AlB2PAs2 (P3m1, #156); r2SCAN; theoretical direct band gap 1.907 eV
Ba2PNbO6 (P4/mmm); PBEsol; near-Fermi-level density of states (DOS, window half-width ≈ 0.2 eV) 0.063 states/eV per atom
Cd3SeTe2 (P3m1, #156); PBEsol+D3; bulk elastic modulus 49 GPa
TiZrN2 (P4/mmm), at 2 GPa; PBE; near-Fermi-level density of states (DOS, window half-width ≈ 0.2 eV) 0.421 states/eV per atom; mean carrier speed at the Fermi energy 7.248 10⁵ m/s
yttrium scandium nitride (YSc5N6) (Pmmm, #47), (001) plane strained biaxially by -2%; MACE-MPA-0 (machine-learned potential); mean atomic volume 11.7 Å^3/atom
platinum diselenide, two-dimensional (2D) nanosheet, uniaxial ΔL/L_0 = +1% along the in-plane direction orthogonal to a shortest lattice vector; LDA; ionisation energy 5.92 eV
calcium iron oxide (CaFe4O8) (R-3m, #166); PBE; mean atomic volume 11.8 Å^3/atom
GeBiSb3Te7 (P3m1); HSE03; theoretical direct band gap 0.616 eV
Pt2SSe3, two-dimensional (2D) nanosheet; LDA (remark: doubtful); CBM depth below vacuum 4.49 eV
CdHgSeTe (R3m, #160); PBE; mean atomic volume 33.5 Å^3/atom
CuCoGeO4 (Imma); PBE+U; unit cell dimension a 5.858 angstrom; cell parameter along the b axis 5.930 angstrom; lattice parameter c 8.616 angstrom
TiPtSe2Te2 (P-3m1); rev-vdW-DF2; formation energy -0.69 eV per atom
Ti3Si5C8 (P-4, #81); rSCAN; formation energy -0.22 eV per atom
ThMoB4 (Cmmm); r2SCAN+rVV10; near-Fermi-level density of states (DOS, window half-width ≈ 0.4 eV) 0.329 states/eV per atom
alpha-silicon nitride (P31c, #159), +1.6% axial strain in the [0001] direction; PET-OMAD-S+D3(BJ) (machine-learned potential); mean atomic volume 10.5 Å^3/atom [expt.: unstrained Si3N4 (P31c): volume 10.49 Å³/atom (diffraction)]
cubic CaTiO3 (Pm-3m); r2SCAN; theoretical energy gap 2.34 eV [expt.: CaTiO3 (Pnma): band gap 3.6 eV (approximate)]
cadmium mercury selenide (CdHgSe2) (P3m1, #156); PET-OMat-S (machine-learned potential); mean atomic volume 30.4 Å^3/atom
Ca-Au-Ag compound Ca2AuAg (Fm-3m, #225); PET-OMAD-S (machine-learned potential); mean atomic volume 23.3 Å^3/atom
tantalum niobium oxide (TaNbO4) (P2_1/c, #14), -3% axial strain in the [100] direction; PBEsol; near-Fermi-level density of states (DOS, window half-width ≈ 0.4 eV) 0.438 states/eV per atom; strain energy per atom 5.808 meV/atom; uniaxial stress σ (positive in tension) -4.843 GPa
barium rhodium niobium oxide (Ba3RhNbO7) (I4mm, #107); LDA; theoretical energy gap 0.00 eV
Fe-Pt-Ni compound FePtNi2 (Pmmm, #47); AM05; near-Fermi-level density of states (DOS, window half-width ≈ 0.2 eV) 1.053 states/eV per atom; mean carrier speed at the Fermi energy 2.705 10⁵ m/s; spin polarisation near the Fermi level -52.60 %; maximum site-projected spin moment 2.807 μB
titanium tantalum silicide (TiTaSi2) (P-6m2, #187), (010) plane strained biaxially by -2.4%; PBEsol; unit cell dimension a 2.889 angstrom; lattice parameter c 8.067 angstrom; density ρ 7.826 g/cm3; mean NN distance 2.622 angstrom; shortest Ta–neighbor distance in the first coordination shell 2.664 angstrom; longest Ta bond length in the first coordination shell 3.058 angstrom
MgGe2TiO5 (P3m1, #156), at 0.5 GPa; r2SCAN+rVV10; theoretical direct band gap 0.549 eV
lanthanum aluminum germanide (LaAl2Ge2) (P-3m1, #164), (0001) plane strained biaxially by -0.75%; PBE (remark: without LO-TO splitting); highest phonon wavenumber at q = 0 (without LO–TO splitting) 284 cm⁻¹